Task: estimate the PBEsol result for CuGaS2 (P3m1) (+1% biaxial strain in the (0001) plane).
Answer: volume 19.0 Å³/atom
Experimentally, unstrained CuGaS2 (I-42d) has a volume of 18.75 Å³/atom (diffraction).

Q: What does PBEsol give for Pb₄Sn₂P₂O₁₃ (Imm2, No. 44)?
A: The volume is 12.4 Å³/atom.

Task: estimate the LDA result for CuS (Fm3̄m, No. 225).
Answer: volume 13.5 Å³/atom
In experiments on CuS (P63/mmc), the volume is 17.04 Å³/atom (diffraction).

Task: estimate the MACE-MPA-0 (machine-learned potential) result for Ag₃Zn₃Sn₂ (Pm, No. 6) (+0.5% isotropic strain within the (010) plane).
Answer: volume 19.7 Å³/atom

Q: What does PBE give for Nb₄AlC₃ (P6₃/mmc, No. 194)?
A: The volume is 13.0 Å³/atom.

Q: What does EDIP (force field) give for 21R-SiC ([11̄00] axis strained uniaxially by -2%)?
A: The volume is 10.3 Å³/atom.
In the lab, unstrained SiC (P3m1) shows a volume of 10.34 Å³/atom (diffraction).

Q: What does PBE give for AgCaLaTeO6 (F-43m)?
A: The volume is 14.4 Å³/atom.

Task: estimate the PET-OMat-S (machine-learned potential) result for NiBe₃ (Pm3̄m, No. 221).
Answer: volume 8.4 Å³/atom

Task: estimate the PBEsol result for TiBiFe₂O₆ (R3, No. 146) (+3% isotropic strain within the (0001) plane).
Answer: volume 11.5 Å³/atom

Task: estimate the SevenNet-0 (machine-learned potential) result for Sr₂RuSnO₆ (P4/mmm, No. 123).
Answer: volume 13.3 Å³/atom

Task: estimate the PBEsol result for WTi3O8 (C2/m) (remark: doubtful).
Answer: volume 10.6 Å³/atom

Task: estimate the PET-OMat-S (machine-learned potential) result for PtCoSi₄ (R3̄m, No. 166).
Answer: volume 14.5 Å³/atom

Q: What does SevenNet-0 (machine-learned potential) give for GeSi₂N₄ (Imma, No. 74) (-0.8% isotropic strain within the (001) plane)?
A: The volume is 9.0 Å³/atom.

Q: What does MACE-MPA-0 (machine-learned potential) give for InGaAl₂O₆ (R3, No. 146) (-0.5% isotropic strain within the (0001) plane)?
A: The volume is 9.9 Å³/atom.

Q: What does PET-OMAD-S (machine-learned potential) give for TiNbSi₄ (Amm2, No. 38)?
A: The volume is 14.2 Å³/atom.

Task: estimate the PBEsol result for Mg3Cd5 (P3m1) (-3% uniaxial strain along [1-100]).
Answer: volume 20.9 Å³/atom

Q: What does LDA give for AlB₂N₃ (Fmm2, No. 42)?
A: The volume is 10.5 Å³/atom.

Q: What does rigid-ion Morse (force field) give for Fe2TiO5 (Cmc21) (-1.5% uniaxial strain along [100])?
A: The volume is 11.0 Å³/atom.
In the lab, unstrained Fe2TiO5 (C2/c) shows a volume of 10.43 Å³/atom (diffraction).

Task: estimate the PBEsol result for Mg₃PAs (Cmme, No. 67) (-3% isotropic strain within the (100) plane).
Answer: volume 21.9 Å³/atom

Task: estimate the PET-MAD-S 1.6 (machine-learned potential) result for cubic BaTiO₃.
Answer: volume 12.7 Å³/atom
As measured, it has a volume of 12.86 Å³/atom (diffraction).

Q: What does PBEsol give for Li₂TaNbO₆ (R3, No. 146) (R3 ordering, 100% unlike pairs)?
A: The volume is 10.5 Å³/atom.

Task: estimate the PBE result for NaMgSb (P4/nmm, No. 129).
Answer: volume 27.8 Å³/atom
In experiments on NaMgSb (P4/nmm), the volume is 27.57 Å³/atom (diffraction).

Task: estimate the SevenNet-0 (machine-learned potential) result for Ga₄AlP₅ (Cm, No. 8) (+1% isotropic strain within the (001) plane).
Answer: volume 21.1 Å³/atom

Task: estimate the PBE result for CsCl-type CsBr (Pm-3m).
Answer: volume 42.4 Å³/atom

Q: What does optB88-vdW give for cubic perovskite BaZrO₃ (-1% isotropic strain within the (111) plane)?
A: The volume is 15.0 Å³/atom.
Experimentally, unstrained BaZrO3 (Pm-3m) has a volume of 14.73 Å³/atom (diffraction).

Q: What does CHGNet 0.3.0 (machine-learned potential) give for Ga₃AsP₂O₁₂ (C2, No. 5) (+0.8% isotropic strain within the (001) plane)?
A: The volume is 14.2 Å³/atom.

Q: What does PBE+D3(BJ) give for WReS₃Te (P3m1, No. 156)?
A: The volume is 18.6 Å³/atom.

Q: What does PBE give for CsHgBr3 (Amm2) (at 0.5 GPa)?
A: The volume is 35.8 Å³/atom.
In experiments on CsHgBr3 (P32) at ambient pressure, the volume is 37.04 Å³/atom (296 K, diffraction).

Q: What does PBE give for TiHfCN (R3m, No. 160) ([0001] axis strained uniaxially by +1.2%)?
A: The volume is 11.1 Å³/atom.

Q: What does MACE-MPA-0 (machine-learned potential) give for CoCu₃Al₃ (Imm2, No. 44)?
A: The volume is 12.8 Å³/atom.

Q: What does r2SCAN+D3(BJ)-ATM give for InGa₃Te₂Se₂ (P3m1, No. 156) ([0001] axis strained uniaxially by +2%)?
A: The volume is 29.3 Å³/atom.

Q: What does PBEsol give for Ti₈Si₅Ge₃ (Pm, No. 6) (+1% isotropic strain within the (001) plane)?
A: The volume is 14.8 Å³/atom.